Simulation summary

SevenNet-l3i5 (machine-learned potential) gives scandium tin oxide (Sc$_3$SnO) (space group P4/mbm) (remark: doubtful) a longitudinal wave velocity of the polycrystalline aggregate of 5.306 km s⁻¹, a polycrystalline transverse sound velocity of 3.184 km s⁻¹ and a θ$_D$^el of 406.7 K.
MACE-MPA-0 (machine-learned potential) predicts that strontium gallium antimonide (Sr$_3$GaSb$_3$) (space group P2$_1$/c) has a formation enthalpy of -0.88 eV per atom.
r2SCAN predicts that an arsenic atom occupying a selenium lattice site (AsSe) (next to 4 Cd) in Cd3 Hg3 S4 Se2 (space group P3m1) (1/6 substitution) (remark: doubtful: the moment doesn't fit the electron count, so bands are partly filled on this k-mesh) has a net spin magnetization integrated over the cell of 0.556 Bohr magnetons and a maximum local spin moment of 0.110 Bohr magnetons.
r2SCAN gives a (110) slab of SrLa$_2$Ag intermetallic (space group P4mm) (5.3 Å thick film) an average nearest-neighbor distance ⟨d$_{NN}$⟩ of 3.142 Å, a slab thickness between the outermost nuclei of 3.112 Å and a shortest interatomic distance of 3.010 Å.
r2SCAN gives a copper atom occupying a titanium lattice site (CuTi) in A15 Ti$_3$Au (1/24 substitution) a cell parameter a of 5.073 Å, a ⟨d⟩ from the doped site to its 14 NNs of 2.933 Å and a volume change per atom of -0.660 %.
MS1 gives a tin atom occupying a germanium lattice site (SnGe) (next to 6 Ni and 3 Pd) in palladium nickel germanide (PdNiGe) (space group P31m) (1/9 substitution) a density of states within about 0.4 eV of the Fermi energy of 0.321 states/eV per atom.
PET-OMAD-S (machine-learned potential) predicts that a (101) slab of MoCuAl$_4$ intermetallic (space group P4/mmm) (16.9 Å thick film) has a γ$_{surf}$ of 1.36 J/m².
HSE06 gives a sulfur atom occupying a phosphorus lattice site (SP) (site 4 of 4) in Al3 As2 In3 P4 (space group P3m1) (1/12 substitution) a theoretical largest eigenvalue gap in the neighborhood of the Fermi level of 1.101 eV and a theoretical energy separation between the highest filled and lowest empty states of 0.000 eV.
LDA predicts that a silicon atom occupying a phosphorus lattice site (SiP) in Ga1 In3 P1 Sb3 (space group P1) (1/4 substitution) has a theoretical energy separation between the highest filled and lowest empty states of 0.000 eV.
HSE06+D3 gives a free-standing 2D crystal of zirconium(IV) selenide (space group R-3m) (4L) an ionization potential of 6.15 eV. In the lab, ZrSe2 (P-3m1) shows an ionisation energy of 6.12 eV (single crystal, (001) face, photoemission).
r2SCAN gives a neutral Sc-on-Y antisite (site 1 of 3) in Y3Sc2InN6 (space group P4mm) (48-atom cell) an average nearest-neighbor outward relaxation at the defect site of -0.063 Å and a maximum change in position of a host atom of 0.103 Å.
HSEsol gives a (100) slab of Ni6 Se1 Sn1 Te1 (space group I4mm) (3.7 Å thick film) a density of states within about 0.2 eV of the Fermi energy of 0.442 states/eV per atom.
r2SCAN gives a tin atom occupying a magnesium lattice site (SnMg) (site 2 of 3) in Mg$_7$In intermetallic (space group P-6m2) (Sn doping level: 1.59%) a cell parameter a of 6.298 Å, a length of lattice vector c of 5.257 Å, a ⟨d⟩ from the doped site to its 12 NNs of 3.193 Å and a volume change per atom of 0.253 %.
LDA gives a neutral lithium interstitial (Li$_{\mathrm{i}}$) in tin germanide (SnGe) (space group Cm) (36 atoms per supercell) a density of states within about 0.4 eV of the Fermi energy of 0.159 states/eV per atom.
HSE12+SOC predicts that Ta$_3$Mo$_5$ intermetallic (space group Im-3m) has a density of states within about 0.4 eV of the Fermi energy of 0.404 states/eV per atom.
PBEsol gives yttrium bismuth telluride (Y$_3$BiTe$_2$) (space group C2/m) a volume of 28.9 Å³ per atom.